Computed values

We ran MACE-MPA-0 (machine-learned potential) on RhCo [Fd-3m] and found that its formation energy is 0.08 eV/atom.

When a 2D slab of PbBi2Te4 is calculated with hybrid DFT (HSE06), the ionization potential (IP) is 5.84 eV.

We ran DFT (PBE) on Lu3PbS4 [Pm-3m] and found that its N(E) within ~0.2 eV of E_F is 0.437 states/eV per atom, its arithmetic mean of the Voigt and Reuss shear moduli is 37.21 GPa, its isotropic Young's modulus in the Voigt–Reuss–Hill (VRH) scheme is 96.91 GPa, its elastic modulus C11 is 190.4 GPa, its elastic modulus C12 is 27.35 GPa and its elastic modulus C44 is 20.63 GPa.

When GaP [R-3m] is calculated with GFN1-xTB (tight binding), the volume is 23.6 Å³/atom. As measured, GaP (F-43m) has a volume of 20.24 Å³/atom (diffraction).

When ordered W0.5Mo0.5S2 [P-6m2] (+2% axial strain along [11-20] at fixed cross-section) is calculated with optB88-vdW, the hole effective mass (harmonic mean over directions) is 0.699 m0, the total energy per atom referenced to zero strain is 4.929 meV per atom and the σ (uniaxial, tension positive) is 4.167 GPa.

When FeCo6Pt7 [P4/mmm] ((001) plane strained biaxially by -0.5%) is calculated with DFT (PBE), the unit cell dimension a is 2.686 Å, the cell parameter along the c axis is 26.28 Å, the density is 15.54 g/cc, the ⟨d_NN⟩ is 2.667 Å, the smallest first-neighbour distance of iron is 2.686 Å and the longest Fe–X distance (X = first-shell neighbor) is 2.698 Å.

We ran DFT (PBEsol) on a 2D slab of ZnSiS3 and found that its N(E) within ~0.2 eV of E_F is 0.222 states/eV per atom.

We ran DFT (PBEsol) on FeCo [Pm-3m] (fixed FePd cell) and found that its net magnetization is 2.41 Bohr magnetons per atom. In the lab, unstrained FeCo (ordered CsCl type, Pm-3m) shows a saturation moment per atom of 2.5 μB (298 K, atomically ordered, approximate value).

When LiBiBr6 [R-3] is calculated with PET-MAD-S 1.6 (machine-learned potential), the formation energy is -0.79 eV/atom.

When Sn2PtS5Se [Cm] is calculated with PBE+D3(BJ), the smallest first-neighbour distance of sulfur is 2.390 Å and the longest S–X distance (X = first-shell neighbor) is 2.606 Å.

We ran HSE06@PBE on CdZnW2O8 [P2] and found that its computed band gap is 4.71 eV.

We ran DFT (PBEsol) on LiSbTe2 [R-3m] and found that its wavenumber of the lowest-lying optical phonon at the Brillouin zone centre (negative if imaginary) is 74.18 cm⁻¹.

We ran SCAN on La2YAlO6 [P3m1] and found that its formation energy is -3.41 eV/atom.

When Ba3Ti2O7 [Fmm2] (under biaxial strain of +2% in the (001) plane, other dimensions fixed) is calculated with r2SCAN+rVV10, the electron effective mass m* is 1.21 m0.

When Mo3MnN4 [P2/m] is calculated with SevenNet-0 (machine-learned potential), the formation energy is -0.44 eV/atom.

When K5NaSe3 [P-62m] is calculated with vdW-DF2, the computed band gap is 0.87 eV.

We ran DFT-LDA on β-TaNO [P2_1/c] (under biaxial strain of +1.6% in the (010) plane, other dimensions fixed) and found that its total energy per atom referenced to zero strain is 10.50 meV per atom and its average in-plane stress (tensile positive) is 10.19 GPa.

When SnO2 [Cc] is calculated with PBE0@PBE, the computed lowest direct band-gap energy E_dir is 4.577 eV. Experimentally, SnO2 (P42/mnm) has a band gap of 3.6 eV (bulk).

When anatase TiO2 ((001) plane strained biaxially by -1.5%) is calculated with DFT (PBEsol), the volume is 11.3 Å³/atom. As measured, unstrained TiO2 (I41/amd) has a volume of 11.36 Å³/atom (diffraction).

When ordered ZnS0.5Se0.5 [Cm] is calculated with DFT (PBE), the formation energy is -0.74 eV/atom.

We ran DFT (PBE) on Ta2O5 [Pmm2] (+3% biaxial strain in the (100) plane, other dimensions held) (remark: doubtful) and found that its hole effective mass (harmonic mean over directions) is 2.035 m0.

We ran PBE+D3(BJ) on Sn3SSe5 [P3m1] (-3% uniaxial strain along [0001]) and found that its volume is 24.4 Å³/atom.

When In2BP2As [P3m1] is calculated with DFT (r2SCAN), the formation energy is 0.04 eV/atom.

When Mo3Ni [Pm-3m] is calculated with DFT (r2SCAN), the N(E) within ~0.2 eV of E_F is 0.781 states/eV per atom and the mean Fermi velocity ⟨v_F⟩ is 5.391 10⁵ m/s.

We ran revPBE+D3 on alpha-MgCl2 [R-3m] and found that its elastic modulus C33 is 28.59 GPa, its elastic modulus C44 is 8.57 GPa and its polycrystalline Poisson's ratio ν (Hill average) is 0.240.

When Sn2Pd [I4/mmm] (fixed Bi2Pd cell) is calculated with DFT (PBEsol), the N(E) within ~0.2 eV of E_F is 0.505 states/eV per atom and the mean Fermi velocity ⟨v_F⟩ is 7.683 10⁵ m/s.

We ran DFT (PBEsol) on NbZrO4 [P-4m2] and found that its volume is 10.7 Å³/atom.

When a 2D slab of CuAlI4 is calculated with DFT (PBE), the wavenumber of the lowest-lying optical phonon at the Brillouin zone centre (negative if imaginary) is -35.00 cm⁻¹.

We ran DFT (r2SCAN) on Sc2GaBiO6 [Cm] (remark: doubtful: it includes the strain energy of another functional's geometry) and found that its formation energy is -2.68 eV/atom.

We ran GW (G0W0@PBE) on BiTeCl [P6_3mc] (+1.5% [0001] uniaxial strain) and found that its computed lowest direct band-gap energy E_dir is 1.953 eV. In experiments on BiTeCl (P63mc), the band gap is 0.77 eV (an absorption edge that doping may raise slightly, at 5 K, by infrared transmission, on thin flakes).

We ran MACE-MPA-0 (machine-learned potential) on CaSrPb2O6 [P4/mmm] and found that its volume is 15.5 Å³/atom.

When Ti2CN [Pmm2] (-1.2% biaxial strain in the (100) plane) is calculated with PW91, the N(E) within ~0.2 eV of E_F is 0.742 states/eV per atom and the mean Fermi velocity ⟨v_F⟩ is 2.345 10⁵ m/s.